DFT results

formula	space group	system	theory	remark	result	measured
CS$_{2}$	Pbcn, #60	-	DD-r2SCANH	-	computed minimum direct energy gap 5.667 eV	-
CoFe	C2/m, #12	-	PET-OMat-S (machine-learned potential)	-	volume per atom 10.1 Å3/atom	CoFe (Pm-3m): volume 11.66 Å³/atom (diffraction)
Bi$_{2}$LaAlO$_{6}$	R3, #146	-	DFT (r2SCAN)	-	ΔH$_{f}$ -2.29 eV/atom	-
Sr$_{2}$Pt$_{3}$AuPb$_{4}$	P$\bar{4}$m2, #115	-	DFT (r2SCAN)	-	volume per atom 25.8 Å3/atom	-
CoCu3	Cmmm	-	DFT-LDA	-	incompressibility 206 GPa	-
Fe2RuB3	R32	-	DFT-LDA	-	computed electronic band gap 0.00 eV	-
CrPt$_{4}$	I4/m, #87	keeping the CrRh$_{4}$ lattice	PBEsol+DMFT	-	computed electronic band gap 0.00 eV	-
CaSb	P6$_{3}$/mmc, #194	biaxially strained by +4.5% in the (0001) plane	SG4	doubtful: the k-mesh, or the interpolation on it, may be too coarse	volume per atom 33.6 Å3/atom	-